GGA-PBE gives monoclinic Zn₂GeSiN₄ [Pc, monoclinic] (-0.5% [001] uniaxial strain) an atomic volume of 11 A^3/atom.
SevenNet-0+D3(BJ) (machine-learned potential) gives tetragonal HZO [I4₁/a, tetragonal] an atomic volume of 11 A^3/atom.
GGA-PBEsol gives monoclinic Ni₃Sn₄ [C2/m, monoclinic] an atomic volume of 17 A^3/atom. Experiment gives it a volume of 17.86 Å³/atom (diffraction).
GGA-PBE predicts that orthorhombic Ni₇Zn₅C₃ [Pmma, orthorhombic] has an atomic volume of 11 A^3/atom.
r²SCAN gives Zn5S4Se [Cm] an atomic volume of 20 A^3/atom.
GGA-PBEsol gives TaNbCN [Pmm2] an atomic volume of 11 A^3/atom.
LDA predicts that trigonal Co₂Au₃In₃ [P3m1, trigonal] has an atomic volume of 19 A^3/atom.
MACE-MPA-0 (machine-learned potential) predicts that CuAu-I ordered GaInAs2 [P-4m2] has an atomic volume of 27 A^3/atom.
GGA-PBEsol predicts that trigonal MgHgZnS₃ [P3m1, trigonal] (under biaxial strain of -2.4% in the (0001) plane) has an atomic volume of 22 A^3/atom.
MACE-MPA-0 (machine-learned potential) gives tetragonal MnFeNi₆ [P4/mmm, tetragonal] (under biaxial strain of +1% in the (100) plane) an atomic volume of 11 A^3/atom.
MACE-MPA-0+D3(BJ) (machine-learned potential) predicts that monoclinic Ca₂TiPtO₆ [C2/m, monoclinic] (under biaxial strain of +0.5% in the (010) plane) has an atomic volume of 11 A^3/atom.
GGA-PBEsol gives rutile rhenium dioxide an atomic volume of 11 A^3/atom. As measured, ReO2 (Pbcn) has a volume of 10.41 Å³/atom (diffraction).
PBE+U gives tetragonal zinc chromite [I4₁/amd, tetragonal] an atomic volume of 11 A^3/atom. In the lab, ZnCr2O4 (Fd-3m) shows a volume of 10.32 Å³/atom (298 K, diffraction).
PET-OMAD-S (machine-learned potential) predicts that ZrN [P63/mmc] has an atomic volume of 12 A^3/atom. As measured, ZrN (Fm-3m) has a volume of 11.99 Å³/atom (diffraction).
CHGNet 0.3.0 (machine-learned potential) gives orthorhombic BAl₃Sb₄ [Pmm2, orthorhombic] an atomic volume of 26 A^3/atom.
GGA-PBEsol gives trigonal InBSb₂ [P3m1, trigonal] an atomic volume of 24 A^3/atom.